Computed values

Calculations on Rh<sub>10</sub>HfGe<sub>5</sub> (rhodium hafnium germanide) [Pm, #6] with PBEsol yield an average volume per atom of 14.1 Å³ per atom.
Calculations on ordered Sc<sub>0.5</sub>Ga<sub>0.5</sub>YN<sub>2</sub> [Cmmm, #65] with PBEsol yield an average volume per atom of 12.7 Å³ per atom.
With MACE-MPA-0 (machine-learned potential), we obtain for stannite Cu<sub>2</sub>HgSiTe<sub>4</sub> [I-42m, #121] (at 4 GPa) an average volume per atom of 27.1 Å³ per atom.
Calculations on the Pb-Bi compound Pb<sub>3</sub>Bi<sub>4</sub> [P-43m, #215] (at 2 GPa) with r²SCAN yield an average volume per atom of 37.4 Å³ per atom.
Calculations on MgCdHgS<sub>3</sub> (magnesium cadmium mercury sulfide) [Imm2, #44] with PET-OMat-S (machine-learned potential) yield an average volume per atom of 25.3 Å³ per atom.
Calculations on the Rh-Cu-Zn-Ga compound Rh<sub>4</sub>CuZnGa<sub>2</sub> [I4mm, #107] with PBEsol yield an average volume per atom of 13.2 Å³ per atom.
With MACE-MPA-0 (machine-learned potential), we obtain for lithium zinc silicate (Li<sub>2</sub>ZnSiO<sub>4</sub>) [C2/m, #12] an average volume per atom of 8.9 Å³ per atom.
Experiment gives AgAlS2 (P3m1) a volume of 18.14 Å³/atom (diffraction). Calculations on AgAlS2 [Amm2] with PET-OMat-S (machine-learned potential) yield an average volume per atom of 21.9 Å³ per atom.